DFT results

formula & space group & case & experiment & theory & remark & net magnetic moment μ [μB per atom] \\
\hline
monoclinic Mn$_2$PBr & Cm, #8 & under uniaxial strain of -2% in the [100] direction & - & DFT (PBE) & - & 0.00 \\
orthorhombic NaTiSSe & Pmm2, #25 & biaxially strained by +1% in the (001) plane & - & DFT (LDA) & - & 0.20 \\
rhombohedral CsCrS$_2$ & R$\bar{3}$m, #166 & - & - & DFT (PBE) & - & 0.75 \\
tetragonal LaMnGa$_2$ & P4/mmm, #123 & - & - & DFT (r2SCAN) & - & 0.88 \\
trigonal Mn$_2$NCl & P3m1, #156 & - & - & DFT (PBE) & - & 0.69 \\
rock salt CrN & - & under uniaxial strain of -2% in the [111] direction & - & DFT (PBE) & not the ground state & 1.23 \\
cubic MnCoSn$_2$ & Fm$\bar{3}$m, #225 & biaxially strained by -2.4% in the (111) plane & - & DFT (LDA) & not the ground state & 0.00 \\
cubic HfCoSi & F$\bar{4}$3m, #216 & - & - & DFT (r2SCAN) & - & 0.33 \\
cubic MnCu$_3$ & Pm$\bar{3}$m, #221 & - & - & DFT (LDA) & not the ground state & 0.94 \\
YMnNi2Pb2 & Amm2 & - & - & DFT (PBE) & - & 0.22 \\
rhombohedral Ni$_3$Au & R$\bar{3}$m, #166 & applied [1$\bar{1}$00]–[11$\bar{2}$0] shear of +1.5% & unstrained Ni0.75Au0.25 (alloy, Fm-3m): saturation moment per atom 0.32 μB (quenched solid solution, from saturation magnetisation extrapolated to 0 K) & DFT (LDA) & - & 0.43 \\
CrSi & P63/mmc & spins alternating (11-20) planes & - & DFT (PBE) & - & 0.00 \\
CrGaO3 & R32 & +0.75% biaxial strain in the (0001) plane & - & DFT (PBEsol) & - & 0.00 \\
hexagonal CoPd & P$\bar{6}$m2, #187 & constrained to the CoAg lattice & unstrained CoPd (alloy, Fm-3m): saturation moment per atom 1.165 μB (magnetic induction) & WC & - & 1.10 \\
huebnerite WMnO4 & - & in the ferromagnetic phase & - & LDA (VWN)+U & - & 0.83 \\
tetragonal EuSnO$_2$Cl$_2$ & P4mm, #99 & - & - & DFT (r2SCAN) & - & 1.05 \\
WMoCo6 & P-6m2 & - & - & RPBE & - & 0.19 \\
monoclinic CdMnTe$_2$ & Cm, #8 & - & - & DFT (LDA) & - & 0.00 \\
tetragonal RhNiCu & I4mm, #107 & biaxially strained by +2% in the (001) plane & - & DFT (PBE) & - & 0.47 \\
bcc Fe & Im-3m & -3% biaxial strain in the (001) plane & unstrained Fe (bcc, Im-3m): saturation moment per atom 2.2 μB & DFT (PBE) & - & 2.15 \\
monoclinic Hf$_2$CrN$_3$ & C2/m, #12 & ordered, space group C2/m & - & DFT (LDA) & - & 0.19 \\
Mn3SnC & Pm-3m & - & saturation moment per atom 0.42 μB (perovskite, ferromagnetic, per Mn atom) & DFT (r2SCAN) & - & 2.16 \\
orthorhombic Co$_2$InVO$_6$ & Cmcm, #63 & - & - & PBE+U & - & 0.00 \\
GdCo2SnGe & I4mm & - & - & DFT (PBE) & - & 1.42 \\
cubic Fe$_4$C & Pm$\bar{3}$m, #221 & - & - & PW91 & - & 1.52 \\
tetragonal TiMg & P4/mmm, #123 & - & - & DFT (PBE) & - & 0.51 \\
Au4CeSi2 & Cmmm & (100) in-plane biaxial strain of +3%, no out-of-plane cell relaxation & - & DFT (PBE) & - & 0.11 \\
monoclinic Mn$_3$Co$_2$Ni$_7$ & P2/m, #10 & biaxially strained by +1.6% in the (001) plane & - & DFT (PBEsol) & - & 1.16 \\
NiCl2 & - & sheet, +2.4% biaxial strain in its plane & - & PBE+U & - & 0.67 \\
MoTiSe4 & - & sheet, on the lattice of HfTiSe4 & - & DFT (PBEsol) & - & 0.09 \\
monoclinic Fe$_2$Co$_3$PtNi$_6$ & Pm, #6 & - & - & WC & - & 1.21 \\
Ba3TiCr2O9 & P63/mmc & - & - & PBE+U & - & 0.00 \\